Simulation summary

With HISS, we obtain for P substituting for As (next to 4 Al) in GaAl2As3 [P63mc] (1 in 24) a calculated largest energy gap near the Fermi level of 2.145 eV and a calculated E_gap (HOMO-LUMO) of 2.145 eV.
In experiments on ZnSnO3 (R3c), the band gap is 3.4 eV. Calculations on LiNbO3-type ZnSnO₃ [R3c, #161] with GW (G₀W₀@HSE06) yield a calculated largest energy gap near the Fermi level of 3.615 eV and a calculated E_gap (HOMO-LUMO) of 3.615 eV.
Calculations on Zn_In in Fr₂LiInCl₆ [Fm-3m, #225] (substituted fraction x = 1/4) with B3PW91 yield a calculated largest energy gap near the Fermi level of 3.675 eV, a total magnetic moment per cell of 1 μB and a highest spin moment of any atom of 0.112 μB.
Calculations on Mg_Ca in CaRuO₄ [I4₁/amd, #141] (substituted fraction x = 1/6) with r2SCAN+rVV10 yield a calculated largest energy gap near the Fermi level of 1.014 eV and a calculated E_gap (HOMO-LUMO) of 1.014 eV.
With LC-ωPBE, we obtain for a substitutional vanadium impurity at the Sc site in thortveitite (Sc₂Si₂O₇) (substituted fraction x = 1/8) a calculated largest energy gap near the Fermi level of 9.555 eV, a calculated E_gap (HOMO-LUMO) of 9.555 eV, a total magnetic moment per cell of 2 μB and a highest spin moment of any atom of 1.694 μB.
In experiments on undoped HfSiO4 (amorphous), the band gap is 6.0 eV. Calculations on Au substituting for Si in HfSiO4 [I41/amd] (1 in 6) with HSE06 yield a calculated largest energy gap near the Fermi level of 2.489 eV, a calculated E_gap (HOMO-LUMO) of 1.508 eV, a total magnetic moment per cell of 1 μB and a highest spin moment of any atom of 0.312 μB.
With HSE06, we obtain for Gaᵢ× in Ga₃Al₂N₂P₃ [I-4m2, #119] (50 atoms/cell) a calculated largest energy gap near the Fermi level of 0.642 eV and a calculated E_gap (HOMO-LUMO) of 0.000 eV.
Experiment gives undoped Cu3V2O8 (P-1) a band gap of 2.18 eV (powder, diffuse reflectance). With M06-SX, we obtain for Ir_V in mcbirneyite (Cu₃V₂O₈) (substituted fraction x = 1/4) (remark: doubtful) a calculated largest energy gap near the Fermi level of 2.569 eV, a calculated E_gap (HOMO-LUMO) of 2.569 eV, a total magnetic moment per cell of 2 μB and a highest spin moment of any atom of 0.790 μB.
With PBEsol, we obtain for MgCd5S2Se4 [R3] a calculated largest energy gap near the Fermi level of 0.991 eV and a calculated E_gap (HOMO-LUMO) of 0.991 eV.
With r2SCAN, we obtain for a neutral Se vacancy (site 1 of 6) in Mg3Cd5Se8 [Pm] (32-atom cell) a calculated largest energy gap near the Fermi level of 2.166 eV and a calculated E_gap (HOMO-LUMO) of 2.166 eV.
With HISS, we obtain for Vac_As× in AgNi₂AsO₆ [R3, #146] (40 atoms/cell) (remark: doubtful) a calculated largest energy gap near the Fermi level of 1.317 eV, a calculated E_gap (HOMO-LUMO) of 1.317 eV, a total magnetic moment per cell of 9 μB and a highest spin moment of any atom of 1.756 μB.
With HSE06, we obtain for Sb_Si in ZnTiSiO₅ [Cc, #9] (substituted fraction x = 1/4) a calculated largest energy gap near the Fermi level of 2.217 eV, a calculated E_gap (HOMO-LUMO) of 1.579 eV, a total magnetic moment per cell of 1 μB and a highest spin moment of any atom of 0.153 μB.
Calculations on thoreaulite (Ta₂SnO₆) with GW (G₀W₀@r2SCAN) yield a calculated largest energy gap near the Fermi level of 3.774 eV and a calculated E_gap (HOMO-LUMO) of 3.774 eV.
With HLE17, we obtain for LiVN2 [I-42d] a calculated largest energy gap near the Fermi level of 1.442 eV and a calculated E_gap (HOMO-LUMO) of 1.442 eV.
In the lab, undoped In2O3 (Ia-3) shows an optical gap of 3.7 eV (roughly, the onset of strong absorption, above a weak onset, at an unstated temperature). Calculations on Fe substituting for In (site 1 of 2) in bixbyite In2O3 [Ia-3] (1 in 16) with HSE06 yield a calculated largest energy gap near the Fermi level of 2.460 eV, a calculated E_gap (HOMO-LUMO) of 2.460 eV, a total magnetic moment per cell of 1 μB and a highest spin moment of any atom of 1.090 μB.
With HSE06, we obtain for CdIn₂GeO₆ [R3, #146] a calculated largest energy gap near the Fermi level of 2.659 eV and a calculated E_gap (HOMO-LUMO) of 2.659 eV.
With vdW-DF3-opt2, we obtain for Hf₅ZrN₄O₆ [Cm, #8] a calculated largest energy gap near the Fermi level of 3.024 eV and a calculated E_gap (HOMO-LUMO) of 3.024 eV.
With PBEsol, we obtain for a neutral O vacancy (site 5 of 6) in Hf3ZrO8 [Amm2] (24-atom cell) a calculated largest energy gap near the Fermi level of 2.825 eV and a calculated E_gap (HOMO-LUMO) of 1.200 eV.
Calculations on YSeF [P-6m2, #187] with rMS-RPBEl yield a calculated largest energy gap near the Fermi level of 1.760 eV and a calculated E_gap (HOMO-LUMO) of 1.760 eV.
With r2SCAN+D3(BJ), we obtain for Ge_N (site 1 of 8) in ordered Sc₀.₅In₀.₅N [R3m, #160] (substituted fraction x = 1/24) a calculated largest energy gap near the Fermi level of 0.340 eV and a calculated E_gap (HOMO-LUMO) of 0.000 eV.
Calculations on FrSnBr3 [Pm-3m] with DD-r2SCANH yield a calculated largest energy gap near the Fermi level of 1.604 eV and a calculated E_gap (HOMO-LUMO) of 1.604 eV.
Calculations on ordered In₀.₅Al₀.₅I₂ [P2₁/m, #11] with rVV10 yield a calculated largest energy gap near the Fermi level of 2.594 eV and a calculated E_gap (HOMO-LUMO) of 2.594 eV.
Experimentally, undoped YVO4 (I41/amd) has a band gap of 3.5 eV. With evGW0@r2SCAN, we obtain for H_O in scheelite-type YVO₄ (12.5% H doping) a calculated largest energy gap near the Fermi level of 2.780 eV and a calculated E_gap (HOMO-LUMO) of 2.780 eV.
Experimentally, Ba2BiInSe5 (Cmc21) has a band gap of 1.4 eV. With HSE06, we obtain for Ba2BiInSe5 [Cmc21] a calculated largest energy gap near the Fermi level of 1.811 eV and a calculated E_gap (HOMO-LUMO) of 1.811 eV.
Calculations on Sr substituting for La (site 1 of 3) in La3BiO3 [C2/m] (1 in 18) with HSE06 yield a calculated largest energy gap near the Fermi level of 0.801 eV and a calculated E_gap (HOMO-LUMO) of 0.000 eV.
With HSE06, we obtain for Y2MnSnO6 [R3] a calculated largest energy gap near the Fermi level of 3.138 eV, a calculated E_gap (HOMO-LUMO) of 3.138 eV and a highest spin moment of any atom of 4.561 μB.
With HSE06, we obtain for C_N (site 3 of 4) in ordered Sc₀.₆₂₅Al₀.₃₇₅N [R-3m, #166] (4.17% C doping) a calculated largest energy gap near the Fermi level of 0.875 eV and a calculated E_gap (HOMO-LUMO) of 0.000 eV.
Experimentally, undoped LiCuIn2Se4 (alloy, I-42d) has a band gap of 1.5 eV. Calculations on Vac_Se× in LiCuIn₂Se₄ [I-42m, #121] (32 atoms/cell) with MS-B86bl yield a calculated largest energy gap near the Fermi level of 0.317 eV and a calculated E_gap (HOMO-LUMO) of 0.317 eV.
With M06-SX, we obtain for Zr_Sn in RaB₂SnO₆ [R-3, #148] (substituted fraction x = 1/7) a calculated largest energy gap near the Fermi level of 6.167 eV and a calculated E_gap (HOMO-LUMO) of 6.167 eV.
Calculations on Sr3GeSe4 [Pmn21] with HSE06 yield a calculated largest energy gap near the Fermi level of 2.567 eV and a calculated E_gap (HOMO-LUMO) of 2.567 eV.
With HSE06, we obtain for As substituting for Te (next to 4 Pb and 2 Sn) in Pb3SnSe2Te2 [P1] (1 in 8) a calculated largest energy gap near the Fermi level of 0.390 eV and a calculated E_gap (HOMO-LUMO) of 0.000 eV.
Calculations on Si_P (site 2 of 5) in In₅AlP₅Sb [P3m1, #156] (substituted fraction x = 1/15) with HSE06 yield a calculated largest energy gap near the Fermi level of 0.525 eV and a calculated E_gap (HOMO-LUMO) of 0.000 eV.